BGaZr4 [P4/mcc, No. 124], under an applied pressure of 2.5 GPa / optPBE-vdW / N(E) within ~0.4 eV of E_F 1.075 states/eV per atom
UPd2Ge2 [I4/mmm] / BEEF-vdW / N(E) within ~0.4 eV of E_F 1.371 states/eV per atom / maximum local spin moment 2.487 Bohr magnetons; vs measured: ordered moment = 1.97 μB (powder, for U, 4.2 K, neutron diffraction)